Computed values

PBE+D3(BJ) run on SnSbCl (P3m1, trigonal), P = 4 GPa (remark: doubtful) finished: mean density of states in a window of roughly ±0.2 eV centred on EF = 0.297 states/eV per atom
GGA-PBEsol run on Fe₂OTe (R3̄m, rhombohedral) (remark: not the ground state) finished: mean density of states in a window of roughly ±0.2 eV centred on EF = 0.778 states/eV per atom, average electron speed at the Fermi level = 2.702 10⁵ m/s, spin polarisation near the Fermi level = -51.30 %, highest spin moment of any atom = 2.891 μB
DFT-LDA run on NiTe, sheet, strained +2.4% along both in-plane axes finished: mean density of states in a window of roughly ±0.2 eV centred on EF = 0.920 states/eV per atom
LAK run on Ti₂NbTa₂C₅ (R3m, rhombohedral), under uniaxial strain of -3% in the [0001] direction, other dimensions fixed finished: mean density of states in a window of roughly ±0.2 eV centred on EF = 0.279 states/eV per atom
GGA-PBE run on SrRuO3 (Imma), +3% biaxial strain in the (001) plane finished: mean density of states in a window of roughly ±0.2 eV centred on EF = 0.419 states/eV per atom, spin polarisation near the Fermi level = -43.51 %, highest spin moment of any atom = 1.253 μB; vs expt.: unstrained SrRuO3 (Pnma): ordered moment = 1.4 μB (for Ru, neutron powder diffraction)
DFT-LDA run on ThFe2 (Fd-3m), spins ferromagnetic finished: mean density of states in a window of roughly ±0.2 eV centred on EF = 1.522 states/eV per atom, spin polarisation near the Fermi level = -46.63 %, highest spin moment of any atom = 1.305 μB
vdW-DF run on Li₂FeO₂ (P3̄m1, trigonal) finished: mean density of states in a window of roughly ±0.2 eV centred on EF = 0.382 states/eV per atom, spin polarisation near the Fermi level = -100 %, highest spin moment of any atom = 3.594 μB
GGA-PBEsol run on LiZrPt₂ (Fm3̄m, cubic), P = 4 GPa finished: mean density of states in a window of roughly ±0.2 eV centred on EF = 0.466 states/eV per atom, average electron speed at the Fermi level = 7.581 10⁵ m/s